Computed values

In experiments on InSe (R3m), the electronic permittivity is 7 (layered, along c, reflectivity). With r²SCAN and r²SCAN+rVV10, we obtain for gamma-InSe (R3m) an optical dielectric constant of 7.23, a phonon contribution to the static permittivity of 2.44, a real part of the refractive index of 2.69, a birefringence Δn of 0.066, an electronic zero-frequency reflectivity R(0) of 0.210 and an electronic polarizability volume of 9.49 Å³ per formula unit.

Calculations on CaLaCrSnO6 (Pc) with r²SCAN+U and HSE06 yield an optical dielectric constant of 4.26, a phonon contribution to the static permittivity of 13.4, a real part of the refractive index of 2.06, a birefringence Δn of 0.013, an electronic zero-frequency reflectivity R(0) of 0.121 and an electronic polarizability volume of 15.2 Å³ per formula unit.